First-principles data

According to HSE06, tetragonal Ge3Si [I-42d, no. 122] has a calculated widest gap near the Fermi level of 1.189 eV and a calculated gap between filled and empty levels of 1.189 eV.
According to BEEF-vdW, Sb_V in cubic Cs2VF6 [Fm-3m, no. 225] (1 out of 4) has a calculated widest gap near the Fermi level of 3.730 eV and a calculated gap between filled and empty levels of 0.000 eV.
At the HSE06+D3(BJ) level, trigonal ZrSnPtSe6 [P3m1, no. 156] shows a calculated widest gap near the Fermi level of 0.466 eV and a calculated gap between filled and empty levels of 0.466 eV.
In experiments on undoped AgAlTe2 (I-42d), the band gap is 2.27 eV (300 K, room-temperature measurement quoted from Tell et al.). According to mBEEF, Ga substituting for Al in AgAlTe2 [I-42d] (1 in 8) has a calculated widest gap near the Fermi level of 1.436 eV and a calculated gap between filled and empty levels of 1.436 eV.
According to r2SCAN, triclinic Cd4HgS2Se3 [P1, no. 1] has a calculated widest gap near the Fermi level of 0.795 eV and a calculated gap between filled and empty levels of 0.795 eV.
When undoped La3CuGeS7 (P63) is measured, the band gap is 2.57 eV. According to HSEsol, Bi_S (site 2 of 3) in hexagonal La3CuGeS7 [P63, no. 173] (1 out of 14) (remark: doubtful: a hybrid seldom loses a moment, so this one has probably kept a false state from its start) has a calculated widest gap near the Fermi level of 1.383 eV, a calculated gap between filled and empty levels of 0.000 eV, a net spin moment of the cell of 0.000 μB and a largest spin moment on one atom of 0.000 μB.
According to HSE06, Va_B^{0} (site 2 of 2) in rhombohedral Al3B2As5 [R3m, no. 160] (periodic cell with 70 atoms) (remark: doubtful: the cells may differ in a second way, such as a distortion that only some of them made, so their differences needn't come from the stated change) has a calculated widest gap near the Fermi level of 0.579 eV.
According to r²SCAN+D3(BJ)-ATM, Va_O^{0} (site 2 of 2) in orthorhombic BaO2 [Cmce, no. 64] (periodic cell with 24 atoms) has a calculated widest gap near the Fermi level of 3.129 eV and a calculated gap between filled and empty levels of 3.129 eV.
At the DD-r²SCANH level, Va_O^{0} (site 1 of 3) in β-Ni2P2O7 (periodic cell with 33 atoms) (remark: not the ground state) shows a calculated widest gap near the Fermi level of 5.662 eV, a calculated gap between filled and empty levels of 5.662 eV, a net spin moment of the cell of 12 μB and a largest spin moment on one atom of 1.807 μB.
At the HISS level, trigonal SrHfV2O8 [P-3m1, no. 164] shows a calculated widest gap near the Fermi level of 5.430 eV and a calculated gap between filled and empty levels of 5.430 eV.
According to rVV10, Te_S^{0} (site 5 of 7) in monoclinic Mo4S7Te [Cm, no. 8] (periodic cell with 24 atoms) has a calculated widest gap near the Fermi level of 0.659 eV and a calculated gap between filled and empty levels of 0.659 eV.
At the HSE06 level, monoclinic Ag2HgSiS3Se [Cm, no. 8] shows a calculated widest gap near the Fermi level of 1.363 eV and a calculated gap between filled and empty levels of 1.363 eV.
At the r²SCANh level, P_N (site 2 of 4) in rhombohedral ScGa3Al2N6 [R3, no. 146] (1 out of 24) shows a calculated widest gap near the Fermi level of 3.701 eV and a calculated gap between filled and empty levels of 3.701 eV.
Experiment gives undoped Ga0.5In0.5P (alloy, F-43m) a band gap of 1.92 eV (298 K, totally disordered alloy, near 1:1 Ga:In). According to B3PW91, Hg_In in rhombohedral InGaP2 [R-3m, no. 166] (1 out of 8) has a calculated widest gap near the Fermi level of 0.201 eV and a calculated gap between filled and empty levels of 0.000 eV.
At the AM05 level, Pb substituting for Al (site 6 of 6) in Al8P7As [Amm2] (1 in 16) shows a calculated widest gap near the Fermi level of 0.802 eV and a calculated gap between filled and empty levels of 0.000 eV.
At the HSE06 level, Sn_Ga (next to 4 As) in orthorhombic Ga8P3As3Sb2 [Amm2, no. 38] (1 out of 16) shows a calculated widest gap near the Fermi level of 0.713 eV and a calculated gap between filled and empty levels of 0.000 eV.